DFT results

According to PBEsol, BaLi2SiTe3Se in Cm has a volume of 28.8 Å^3/atom. At the PBEsol level, Al2B3N5 in Imm2 (-1% biaxial strain in the (001) plane) shows a volume of 7.5 Å^3/atom. According to optPBE-vdW, HfAlSe in P4/nmm, #129 has a volume of 19.7 Å^3/atom. At the r²SCAN level, AuAlS2 in I4/mcm shows a volume of 19.5 Å^3/atom. At the r²SCAN+D3(BJ) level, LiGaGe in F-43m, #216 shows a volume of 17.4 Å^3/atom. When LiGaGe (P63mc) is measured, the volume is 17.07 Å³/atom (diffraction). According to MACE-MPA-0 (machine-learned potential), ZnRuAs in P-62m has a volume of 15.2 Å^3/atom. According to MACE-MPA-0 (machine-learned potential), InGa2Al3Sb6 in P3m1, #156 (under 3 GPa pressure) has a volume of 29.2 Å^3/atom. At the r²SCAN+D3(BJ) level, ErHBr2 in P6_3/mmc, #194 shows a volume of 21.6 Å^3/atom. According to rev-vdW-DF2, YGa in Cmcm, #63 has a volume of 23.8 Å^3/atom. In the lab, it shows a volume of 23.79 Å³/atom (diffraction). At the PET-OMAD-S (machine-learned potential) level, GaSc2In2N5 in C2/m, #12 shows a volume of 11.4 Å^3/atom. According to SOGGA, Au2InSn2Sb in P-4m2, #115 has a volume of 24.3 Å^3/atom. According to r²SCAN, In4N3P in P3m1, #156 has a volume of 17.8 Å^3/atom. According to MACE-MPA-0 (machine-learned potential), Cd2ZnS2Te in Imm2, #44 has a volume of 27.3 Å^3/atom. According to optB86b-vdW, tetradymite-type Bi2Te2Se (under uniaxial strain of +1.5% in the [1-100] direction) has a volume of 32.8 Å^3/atom. According to r²SCAN, KNaLiAs in R3m has a volume of 28.1 Å^3/atom. At the r²SCAN+SOC level, Cs2NaZnF6 in Fm-3m, #225 shows a volume of 16.5 Å^3/atom.